DFT results

At the SevenNet-0 (machine-learned potential) level, YTaO4 (#65) shows a Voigt–Reuss–Hill shear modulus of 62.80 GPa, an E_VRH of 167.1 GPa, a polycrystalline Poisson's ratio ν (Hill average) of 0.330, a v_L (polycrystal) of 6.059 km/s, a speed of sound (shear waves, polycrystal) of 3.051 km/s and a Debye characteristic temperature from elastic data of 425.7 K. Experimentally, YTaO4 (P2/c) has a Young's modulus of 182 GPa (film, nanoindentation).

According to GFN1-xTB (tight binding), CSi5N8 (#216) (remark: without LO-TO splitting) has a highest phonon wavenumber at q = 0 (without LO–TO splitting) of 886 1/cm.

At the GGA-PBE level, HfWTi3C5 (#160) (-1.5% biaxial strain in the (0001) plane) shows a lattice constant a of 3.067 angstrom, a cell length c of 38.54 angstrom, a mass density of 8.978 g/cm^3, a mean NN distance of 2.175 angstrom, a shortest C–neighbor distance in the first coordination shell of 2.159 angstrom and a longest center-to-vertex distance in the C coordination polyhedron of 2.277 angstrom.

At the revPBE+D3(BJ) level, GaAl2As3 (P3m1) (+1.5% biaxial strain in the (0001) plane, other dimensions held) shows a strain energy per atom of 5.505 meV atom⁻¹ and an average of the two in-plane principal stresses (tension taken as positive) of 2.612 GPa.